Computed values

The (11-20) facet of rhombohedral InBP2 in R3m (film 5.4 angstroms in thickness) was studied in r2SCAN, where its computed bandgap equals 0.00 eV.
The (0001) facet of rhombohedral Fe2Co3 intermetallic in R-3m (film 12.1 angstroms in thickness) was studied in LDA, where its computed bandgap equals 0.00 eV.
The (010) facet of orthorhombic Ti2TaAl3 intermetallic in Cmmm (film 5.9 angstroms in thickness) was studied in PBEsol+DMFT, where its computed bandgap equals 0.00 eV.
The (010) surface of WInO4 in Cmmm (10.5 Å film) was studied in HSE06, where its computed bandgap equals 0.00 eV.
alpha-copper(II) orthovanadate in P-1 was studied in HSE06, where its computed bandgap equals 2.92 eV. Measurements on Cu3V2O8 (P-1) find a band gap of 2.18 eV (powder, diffuse reflectance).
Within HISS, the (010) surface of HgZnS2 in Pna21 (4.0 Å film) is found to have a computed bandgap of 3.51 eV.
Within HISS, the (101) facet of tetragonal Ti5Ru4Al intermetallic in P4/mmm (film 12.0 angstroms in thickness) is found to have a computed bandgap of 0.00 eV.
triclinic CuHg2BSeS3 in P1 was studied in HSE06, where its computed bandgap equals 1.03 eV.
Within HSEsol, the (100) facet of tetragonal HfRuPdGa intermetallic in I-4m2 (film 4.2 angstroms in thickness) is found to have a computed bandgap of 0.00 eV.
Within HSEsol, tetragonal Sr4Pd4Au4As4BiSb3 in I4mm is found to have a computed bandgap of 0.00 eV.
orthorhombic Ge3Pb5 in Fmm2 was studied in LAK, where its computed bandgap equals 0.00 eV.
Within HISS, the (101) surface of Co4Zn in I4/m (8.9 Å film) is found to have a computed bandgap of 0.00 eV.
Within PBEsol, a film with its surfaces parallel to the (010) planes of Ag5Cu intermetallic (approximately 8 Å in thickness, {11-20}-oriented in the parent hexagonal frame, gold in place of the outermost silver) is found to have a computed bandgap of 0.00 eV.
Within PBEsol, monoclinic Mg8Sn2Se5STe4 in Pm is found to have a computed bandgap of 0.30 eV.
Within LDA, Al8Sb3P5 in C2 is found to have a computed bandgap of 0.58 eV.
monoclinic Mn2Pd4InBi intermetallic in C2/m was studied in PBEsol+DMFT, where its computed bandgap equals 0.00 eV.